First-principles data

1. monoclinic GeSi3O8 (C2/m), biaxially strained by +1.5% in the (100) plane: rigid-ion Morse (force field) cell volume per atom 8.8 Å³ per atom
2. Y3NiAlS7 (P63): PET-OMat-S (machine-learned potential) (remark: not the ground state) cell volume per atom 20.4 Å³ per atom
3. rhombohedral KBiO2 (R-3m): MACE-MPA-0 (machine-learned potential) cell volume per atom 18.2 Å³ per atom [lab value: KBiO2 (C2/c): volume = 18.92 Å³/atom (diffraction)]
4. monoclinic MgCd2ZnO4 (Cm), uniaxially strained by -1.5% along [100]: MACE-MPA-0 (machine-learned potential) cell volume per atom 14.5 Å³ per atom